First-principles data

zirconium platinum germanide ZrPtGe in F4̄3m, No. 216, uniaxial [110] strain of -1% by PBEsol => Hill-averaged shear modulus GH 65.14 GPa, polycrystalline Young's modulus (Hill) 172.2 GPa, E_strained − E_unstrained 1.104 meV/atom, longitudinal stress in uniaxial tension (+) or compression (−) -1.768 GPa, νH 0.322
Al3In in I4/mmm by LDA => electronic DOS in a window of about ±0.4 eV centered on the Fermi energy 0.415 states/eV per atom, alloy formation energy referenced to the I4/mmm phases of indium and aluminum 135.9 meV/atom
intermetallic TaW₂Mo in Pmmm, No. 47 by PBE => electronic DOS in a window of about ±0.2 eV centered on the Fermi energy 0.406 states/eV per atom, mean Fermi velocity ⟨vF⟩ 7.400 10⁵ m/s
ordered Ga₀.₅Al₀.₅P in P4̄m2, No. 115 by PBEsol => second-order elastic constant C13 63.79 GPa, second-order elastic constant C33 131.4 GPa, second-order elastic constant C44 62.86 GPa, νH 0.261, HV (empirical estimate) 7.426 GPa, polycrystalline P-wave velocity 6.838 km s⁻¹
cadmium zinc telluride Cd₂ZnTe₃ in I4̄m2, No. 119 by PET-OMAD-S (machine-learned potential) => atomic volume 32.1 Å3/atom
SnGeO4 in I-4m2, -4.5% biaxial strain in the (100) plane, other dimensions held by GLLB-SC => calculated direct gap Eg,dir 4.982 eV
intermetallic RuRhAl₂ in P4/mmm, No. 123, 1/1 superlattice by r2SCAN => in-plane ρλ product 10.10 10⁻¹⁶ Ω m², ρλ along the c-axis 11.84 10⁻¹⁶ Ω m², νH 0.260, polycrystalline P-wave velocity 6.882 km s⁻¹, polycrystalline transverse sound velocity 3.920 km s⁻¹, Debye temperature from elastic constants 548.7 K
wurtzite zinc(II) sulfide, P = 2.5 GPa by LDA => hole effective mass (harmonic mean over directions) 0.438 m_e; vs experimental value: ZnS (P63mc) at ambient pressure: hole mass = 1.4 m_e (along c, top)
CdAg2S2 in P-3m1 by PBEsol (remark: doubtful) => electronic DOS in a window of about ±0.2 eV centered on the Fermi energy 0.035 states/eV per atom
NbW in P4/nmm, 2 + 2 superlattice by PBEsol => basal-plane ρe-ph at 300 K 4.460 uOhm cm, phonon-limited electrical resistivity ρc at 300 K 5.052 uOhm cm, λ 0.259, electron mean free path at 300 K 16.12 nm
GaBNP in P3m1, No. 156, +3% biaxial (0001) strain at constant perpendicular cell length by r2SCAN => calculated band gap 0.55 eV
3C-carborundum, shear strain of +1.8% between the [001] and [110] directions by PBE+D2 (remark: doubtful) => average electron effective mass 0.29 m_e; vs experimental value: unstrained SiC (zincblende, F-43m): electron mass = 0.31 m_e
intermetallic TiRhAl₂ in P4/mmm, No. 123, in the TiAgAl₂ lattice by r2SCAN => frequency of the lowest Γ-point optical mode (negative values denote imaginary frequencies) 92.80 1/cm
V in Im-3m, +1.5% biaxial strain in the (110) plane, other dimensions held by optB88-vdW => calculated band gap 0.00 eV; vs experimental value: unstrained V (Im-3m): band gap = 0 eV (a metal, no gap)
delafossite copper(I) gallium oxide in R3̄m, No. 166, +1.2% equibiaxial strain in (0001) by PBEsol => atomic volume 11.1 Å3/atom; vs experimental value: unstrained CuGaO2 (R-3m): volume = 11.32 Å³/atom (diffraction)
CsCl-type ScRu by PBEsol => lattice parameter a 3.167 Å, density 7.635 g/cc, avg. NN distance rNN 2.743 Å, minimum first-shell coordination distance d_min of Sc 2.743 Å, maximum distance from Sc to its first-shell neighbors 2.743 Å; vs experimental value: a = 3.203 Å (diffraction), density = 7.4 g/cm³ (B2)
K2BrCl in P4/mmm by PET-OMAD-S (machine-learned potential) => K0 16 GPa
zinc-blende InP in F-43m, +2.4% uniaxial strain along [111] by PBEsol => hole effective mass (harmonic mean over directions) 0.094 m_e, Hill-averaged shear modulus GH 31.92 GPa, polycrystalline Young's modulus (Hill) 81.80 GPa, E_strained − E_unstrained 4.807 meV/atom, longitudinal stress in uniaxial tension (+) or compression (−) 2.538 GPa; vs experimental value: unstrained InP (F-43m): hole mass = 0.6 m_e (300 K), shear modulus = 34.3 GPa (isotropic average of measured elastic constants), Young's modulus = 86 GPa
In2NP in P3m1 by PET-OMAD-S (machine-learned potential) => atomic volume 20.2 Å3/atom
calcium nickel germanide CaNi₂Ge₂ in I4/mmm, No. 139 by PBEsol => second-order elastic constant C33 152.6 GPa, second-order elastic constant C44 46.02 GPa, νH 0.311, polycrystalline P-wave velocity 4.994 km s⁻¹, polycrystalline transverse sound velocity 2.615 km s⁻¹, Debye temperature from elastic constants 344.9 K
scandium gallium aluminum nitride ScGaAl₂N₄ in P4mm, No. 99 by PBEsol (remark: doubtful) => average electron effective mass 0.22 m_e
NbTaMo2 in Fm-3m by PET-OMAD-S (machine-learned potential) => atomic volume 16.3 Å3/atom
rhombohedral elemental antimony in R3̄m, No. 166, -2% equibiaxial strain in (101̄0) by r2SCAN => direction-averaged Drude plasma frequency 2.358 eV, E_strained − E_unstrained 4.494 meV/atom, mean in-plane normal stress in the tension-positive convention -1.145 GPa
intermetallic AuAg₂In in P3̄m1, No. 164 by PBEsol => Hill-averaged shear modulus GH 23.08 GPa, polycrystalline Young's modulus (Hill) 64.43 GPa, second-order elastic constant C11 125.3 GPa, second-order elastic constant C12 90.42 GPa, second-order elastic constant C13 85.25 GPa, second-order elastic constant C33 160.1 GPa
rock-salt RbCl in Fm-3m by HSE06+D3(BJ) => calculated direct gap Eg,dir 6.383 eV; vs experimental value: band gap = 8.2 eV (rocksalt, 80 K, direct, Γ15(3/2)-Γ1 interband threshold, optical absorption)
zinc-blende BeS in F-43m, at 6 GPa by PBEsol => average lattice thermal conductivity at 300 K 265.6 W/(m·K), orientation-averaged phonon thermal conductivity at 300 K for isotopically pure material 312.7 W/(m·K)
intermetallic NbWAl₆ in Cmmm, No. 65 by r2SCAN (remark: without LO-TO splitting) => highest Γ-point phonon frequency 407 1/cm
aluminium antimonide in F4̄3m, No. 216, uniaxial [110] strain of -3% by PBEsol => polycrystalline P-wave velocity 4.733 km s⁻¹, polycrystalline transverse sound velocity 2.602 km s⁻¹, Debye temperature from elastic constants 282.0 K; vs experimental value: unstrained AlSb (F-43m): longitudinal speed of sound = 4.91 km/s, transverse speed of sound = 2.84 km/s, Debye temperature = 292 K
CuAu-ordered InGaP2 in P-4m2, +1% biaxial strain in the (001) plane by PBEsol => calculated direct gap Eg,dir 0.854 eV; vs experimental value: unstrained InGaP2 (alloy, F-43m): band gap = 1.9 eV (295 K)
rock-salt CsF in Fm-3m by PBEsol => hole effective mass (harmonic mean over directions) 1.812 m_e, Hill-averaged shear modulus GH 10.95 GPa, polycrystalline Young's modulus (Hill) 28.79 GPa, second-order elastic constant C11 50.34 GPa, second-order elastic constant C12 13.74 GPa; vs experimental value: shear modulus = 9.61 GPa (NaCl structure, polycrystal, 298 K, Voigt-Reuss-Hill average of single-crystal constants, from single-crystal elastic constants), Young's modulus = 25.41 GPa (NaCl structure, polycrystal, 298 K, Voigt-Reuss-Hill average of single-crystal constants, from single-crystal elastic constants), C11 = 44.06 GPa (NaCl structure), C12 = 15.4 GPa (rocksalt)
hexagonal magnesium diboride, P = 20 GPa by PBEsol => atomic volume 8.5 Å3/atom; vs experimental value: MgB2 (P6/mmm) at ambient pressure: volume = 9.68 Å³/atom (diffraction)
rock-salt scandium monosulphide, uniaxial [001] strain of +1.6% by PBEsol => ρ(300 K) 31.9 uOhm cm; vs experimental value: unstrained ScS (Fm-3m): resistivity = 20 μΩ cm (300 K)